Simulation summary

According to LDA, C12F8N4S2 [C2/m] (remark: doubtful: it includes the strain energy of another functional's geometry) has an E_form of -0.4 eV atom⁻¹. According to r²SCAN+D3(BJ), C9H3BCl4F2N2 [P-1, no. 2] (at 3 GPa) has a unit-cell edge length a of 7.564 angstrom, a lattice constant b of 7.053 angstrom, a c of 10.91 angstrom, a ρ of 2.257 g/cm^3, an avg. NN distance rNN of 1.347 angstrom and a shortest N nearest-neighbour distance of 1.336 angstrom. When C9H3BCl4F2N2 (P-1) is measured, a = 7.629, b = 8.181, c = 11.203 Å (single crystal, 90 K, single-crystal X-ray diffraction, on the paper's own axes). According to PBEsol, As3GaIn5Sb3 [Pmm2, no. 25] (biaxial ε∥ = -0.75%, (100) plane) (remark: doubtful) has an optical constant k at λ = 589 nm of 1.575. At the PET-MAD-S 1.6 (machine-learned potential) level, ordered In0.4Ga0.6P0.8Sb0.2 [Cm, no. 8] shows a B0 of 66 GPa. According to RPA@r²SCAN, CuO2Pt [R-3m, no. 166] has an E_form of -0.5 eV atom⁻¹. At the r²SCAN+SOC level, CuRuW [I4mm, no. 107] shows an average DOS within approximately ±0.2 eV of the Fermi level of 0.878 states/eV per atom. At the r²SCAN+D3(BJ) level, C4H6Cl10Si4 [P-1, no. 2] (at 2 GPa) shows a unit-cell edge length a of 5.884 angstrom, a lattice constant b of 7.875 angstrom, a c of 8.650 angstrom, a ρ of 2.200 g/cm^3, an avg. NN distance rNN of 1.612 angstrom and a shortest H nearest-neighbour distance of 1.092 angstrom. As measured, C4H6Cl10Si4 (P-1) has a = 6.19, b = 8.397, c = 9.041 Å (single crystal, 293 K, single-crystal X-ray diffraction, on the paper's own axes). At the PET-OMat-S (machine-learned potential) level, Cu8Sn [I4/mmm] shows an E_form of 0.0 eV atom⁻¹. According to AM05, Ag2Cd2Pt [Cm, no. 8] (remark: doubtful: it includes the strain energy of another functional's geometry) has an E_form of -0.1 eV atom⁻¹. At the PBEsol level, ordered H3In0.5Ga0.5NF3 [Cm, no. 8] (biaxial ε∥ = -2%, (001) plane) (remark: doubtful) shows a mh* (harmonic average over directions) of 4.048 m_0. According to r²SCAN+D3(BJ), Mo3ReS2Se4Te2 [P3m1, no. 156] (remark: doubtful: it includes the strain energy of another functional's geometry) has an E_form of -0.6 eV atom⁻¹. According to vdW-DF-C09, AlNi12P3 [P4/mmm, no. 123] has an average DOS within approximately ±0.4 eV of the Fermi level of 0.753 states/eV per atom. According to HSE06, Sr2SH2 [P-3m1] (+4.5% shear strain between [1-100] and [0001]) has a calculated minimum direct band gap of 4.048 eV, a median optical excitation energy of 7.887 eV, an energy difference ΔE with respect to the unstrained lattice of 4.383 meV per atom and a stress in shear of 1.482 GPa. At the PBEsol level, FeS [P-6m2, no. 187] (remark: not the ground state) shows a B0 of 104 GPa. Experiment gives FeS (troilite, P-62c) a bulk modulus of 82 GPa (single crystal, diamond-anvil XRD). According to r²SCAN+rVV10, ClCrMoS4 [P4/nmm, no. 129] has a B0 of 36 GPa. According to r2SCAN, BiInS2 [R-3m, no. 166] (biaxial ε∥ = +2.4%, (0001) plane) has an average DOS within approximately ±0.2 eV of the Fermi level of 0.144 states/eV per atom, an energy difference ΔE with respect to the unstrained lattice of 10.37 meV per atom and an average in-plane stress (tensile positive) of 2.616 GPa.